According to PBE, AgCuS2 (space group P21/c) has a unit-cell edge length a of 5.574 angstrom, a b of 4.769 angstrom, a lattice parameter c of 6.108 angstrom, a mass per unit volume of 4.922 g/cc, an average distance from each atom to its closest neighbor of 2.325 angstrom and a β (conventional cell) of 101.8 degrees.
According to PBE, Ga3PO7 (space group R3m) (+2% biaxial strain in the (0001) plane) has a unit-cell edge length a of 8.185 angstrom, a lattice parameter c of 6.704 angstrom, a mass per unit volume of 4.510 g/cc, an average distance from each atom to its closest neighbor of 1.743 angstrom, a shortest O–neighbor distance in the first coordination shell of 1.532 angstrom and a longest O–neighbour distance in the first coordination sphere of 1.931 angstrom. As measured, unstrained Ga3PO7 (R3m) has a = 7.897, c = 6.757 Å (single crystal, 293 K, single-crystal X-ray diffraction). As measured, unstrained Ga3PO7 (trigonal, R3m) has a density of 4.843 g/cm³ (calculated from X-ray cell).